Within PBE0@PBE, BiBr3 (P21/c) (+1% uniaxial strain along [010], other dimensions held) is found to have a calculated direct band gap of 4.122 eV.
Mg3SnSi2O8 (C2/m) was studied in DFT (r2SCAN), where its reflectance (589 nm) equals 10.86 %, its 589 nm refractive index equals 1.983, its k (589 nm) equals 0.000, its 193 nm refractive index equals 1.789 and its k (193 nm) equals 0.383.
In experiments on Pt (fcc, Fm-3m), the bulk modulus is 277 GPa. hcp Pt was studied in GFN1-xTB (tight binding) (remark: doubtful: it relaxed to a cell whose proportions differ from the given one's by over 8%), where its bulk modulus equals 152 GPa.
Au6BBi2 (Fm-3m) was studied in hybrid DFT (HSE06) (remark: doubtful), where its N(E) within ~0.2 eV of EF equals 0.397 states/eV per atom.
C1 Ge3 Si2 (P3m1) (biaxially strained by +2% in the (10-10) plane) was studied in DFT (LDA), where its N(E) within ~0.4 eV of EF equals 0.157 states/eV per atom.
Within HLE17, C1 Ge3 Si6 (R3m) (+2% (0001) biaxial strain, out-of-plane dimension fixed) is found to have a N(E) within ~0.2 eV of EF of 0.042 states/eV per atom.
VSeS (Pm) was studied in r2SCAN+D3(BJ), where its N(E) within ~0.4 eV of EF equals 0.414 states/eV per atom, its spin polarization near the Fermi level equals 20.73 % and its largest local magnetic moment (spin contribution) equals 1.144 μB.
In experiments on unstrained Ag3PO4 (P-43n), the density is 6.37 g/cm³. Within hybrid DFT (HSE06), cubic Ag₃PO₄ (biaxially strained by +1.5% in the (001) plane) is found to have a mass density of 6.177 g/cm³, a mean nearest-neighbour distance of 1.861 Å, a d_min(O–first shell) of 1.547 Å, a maximum first-shell bond length around oxygen of 1.547 Å and a strain perpendicular to the (001) plane of -1.786 %.
Within DFT (r2SCAN), Ge4 Ni1 Pd5 (Pm) (+1.5% [100] uniaxial strain) is found to have an average volume per atom of 15.6 Å^3/atom.
As1 Ga3 In3 N1 P4 (P1) was studied in hybrid DFT (HSE06), where its unit cell dimension a equals 6.749 Å, its unit-cell parameter b equals 6.788 Å, its lattice parameter c equals 7.529 Å, its mass density equals 4.955 g/cm³, its mean nearest-neighbour distance equals 2.253 Å and its d_min(Ga–first shell) equals 1.964 Å.
When SiC (F-43m) is measured, the hole mass is 0.45 m_e (3C). 3C-SiC (F-43m) was studied in DFT (PBEsol), where its reciprocal of the direction-averaged inverse hole effective mass equals 0.492 m_e.
Al2 Co3 (P4/mmm) (biaxially strained by +0.5% in the (001) plane) was studied in DFT (PBEsol), where its total magnetic moment per atom equals 0.39 μ_B/atom.
Pb2Bi2S5 (P3m1) (P3m1 order with 36% unlike pairs) was studied in r2SCAN+rVV10 (remark: doubtful: it includes the strain energy of another functional's geometry), where its formation energy from the elements equals -0.55 eV atom⁻¹.
Pt1 Se6 Ti1 V1 (P3m1) (in the unit cell of VSnPtSe₆) was studied in DFT (LDA), where its N(E) within ~0.2 eV of EF equals 0.503 states/eV per atom, its spin polarization near the Fermi level equals 52.26 % and its largest local magnetic moment (spin contribution) equals 1.293 μB.
HfFe4Pt (F-43m) (spins up-up-down-down) was studied in PBEsol+SOC, where its N(E) within ~0.2 eV of EF equals 1.678 states/eV per atom, its largest local magnetic moment (spin contribution) equals 1.523 μB, its largest orbital moment magnitude on any atom equals 0.040 μB and its energy referenced to the calculation started from parallel spins equals 185.1 meV per Fe atom.
Al3 As1 Sb2 (Cmcm) (-2.4% [001] uniaxial strain) was studied in DFT (r2SCAN), where its unit cell dimension a equals 12.17 Å, its unit-cell parameter b equals 6.979 Å, its lattice parameter c equals 6.055 Å, its mass density equals 5.160 g/cm³, its mean nearest-neighbour distance equals 2.697 Å and its d_min(As–first shell) equals 2.602 Å.
Experimentally, LaAlO3 (Pm-3m) has a volume of 11.08 Å³/atom (diffraction). Within BLYP, cubic LaAlO3 (Pm-3m) is found to have an average volume per atom of 11.5 Å^3/atom.
CsAlAsH (P3m1) was studied in DFT (r2SCAN) (remark: doubtful), where its reciprocal of the direction-averaged inverse hole effective mass equals 0.406 m_e.
Within DFT (PBEsol), In4 Li1 Mg1 Sr6 (C2/m) is found to have an average volume per atom of 32.8 Å^3/atom.
S2 V1 (Pa-3) (AFM ↑↑↓↓) was studied in hybrid DFT (HSE06), where its calculated direct band gap equals 1.965 eV, its largest local magnetic moment (spin contribution) equals 2.450 μB and its energy relative to the ferromagnetically initialized solution equals 80.64 meV per V atom.
In experiments on unstrained O2 Si1 (amorphous), the electronic permittivity is 2.15 (high-frequency dielectric constant). In experiments on unstrained O2 Si1 (amorphous, fused quartz), the refractive index is 1.46 (visible). In experiments on unstrained O2 Si1 (quartz, P3121), the size of the birefringence is 0.00911 (single crystal, at 589 nm). Within DFT (PBEsol), O2 Si1 (Ia-3d) (biaxially strained by +1.5% in the (111) plane) is found to have a lowest ω_opt(Γ) (< 0 if imaginary) of 32.59 cm-1, a ⟨ε∞⟩ of 2.052, a long-wavelength index of refraction (isotropic average) of 1.432 and a Δn (ne − no) of -0.010.
Within DFT (PBEsol), SrMgO4 (C2) is found to have an average volume per atom of 12.1 Å^3/atom.
Within hybrid DFT (HSE06), Al1 As4 Ga6 N3 (Imm2) (remark: doubtful: it includes the strain energy of another functional's geometry) is found to have a formation energy from the elements of -0.25 eV atom⁻¹.
Cu2 Mg2 Si3 (C2/m) was studied in PET-OMat-S (machine-learned potential), where its formation energy from the elements equals 0.00 eV atom⁻¹.